Computed values

Ca2CuO3 (No. 71), (010) surface, 7.6 Å film by DFT (r2SCAN) → calculated band gap 0.78 eV; vs expt.: bulk Ca2CuO3 (Immm): band gap = 1.7 eV (electron spectroscopy)